Computed values

SiO2 (Ima2, No. 46), +1.5% uniaxial strain along [100] / PET-MAD-S 1.6 (machine-learned potential) / energy relative to the unstrained structure: 0.271 meV per atom / tension-positive uniaxial stress: 0.360 GPa
Ba2CoSO6 (C2, No. 5) / PBE+U / magnetization M: 0.30 μB/atom
InGaP2 (P3m1), -1.6% biaxial strain in the (0001) plane / DFT (PBEsol) (remark: without LO-TO splitting) / top zone-centre optical mode: 359 cm-1 [measured: unstrained InGaP2 (alloy, F-43m): highest zone-centre phonon = 372 cm⁻¹ (infrared transmission)]
BaZn4Si3 (P4/mmm, No. 123) / SevenNet-l3i5 (machine-learned potential) / minimum optical phonon frequency ω_min at the Γ point (imaginary modes negative): 54.07 cm-1
Zr4GeSb7 (Pm, No. 6) / PET-MAD-S 1.6 (machine-learned potential) / volume: 23.6 Å^3/atom
Ru2PtNi (P2/m) / PET-OMAD-S (machine-learned potential) / volume: 13.1 Å^3/atom
In2BP2As (P3m1, No. 156) / MACE-MPA-0 (machine-learned potential) / C11: 60.46 GPa / C12: 74.53 GPa / C13: 52.84 GPa / C33: 145.3 GPa / C44: 15.65 GPa
Sb2Se2Te (R3m), +1.5% biaxial strain in the (0001) plane / PBE+D3(BJ) / length of lattice vector a: 4.169 Å / c: 28.14 Å / D_calc: 6.225 g/cm³ / mean distance to the closest neighbouring atom: 2.923 Å / shortest Sb–neighbor distance in the first coordination shell: 2.839 Å / maximum distance from Sb to its first-shell neighbors: 3.020 Å [measured: unstrained Sb2Se2Te (R3m): a = 4.112, c = 29.495 Å (diffraction)]
Bi2Te2Se, nanosheet, +1.6% biaxial strain in its plane / DFT (PBEsol) / minimum optical phonon frequency ω_min at the Γ point (imaginary modes negative): 35.77 cm-1
tetragonal WSi2 (I4/mmm, No. 139), -1.6% biaxial strain in the (001) plane / DFT (PBE) / minimum optical phonon frequency ω_min at the Γ point (imaginary modes negative): 271.9 cm-1
HfSc2Fe (P4/mmm, No. 123) / DFT-LDA / density of states within about 0.2 eV of the Fermi energy: 1.025 states/eV per atom / mean carrier speed at the Fermi energy: 2.638 10⁵ m/s
InBN2 (P-6m2) / rVV10 / volume: 15.5 Å^3/atom
NaCl-type ScS / WC / density of states within about 0.2 eV of the Fermi energy: 0.544 states/eV per atom / mean carrier speed at the Fermi energy: 7.153 10⁵ m/s
Sc2AlN3 (P-3m1), +1% uniaxial strain along [11-20] / PET-MAD-S 1.6 (machine-learned potential) / energy relative to the unstrained structure: 1.228 meV per atom / tension-positive uniaxial stress: 3.797 GPa
Ba2TiRuO6 (P4/mmm, No. 123) / SevenNet-l3i5 (machine-learned potential) / bulk elastic modulus: 156 GPa
LaLuAl2O6 (P4/mmm, No. 123), at 3 GPa / HSE06@PBE / theoretical energy gap: 4.92 eV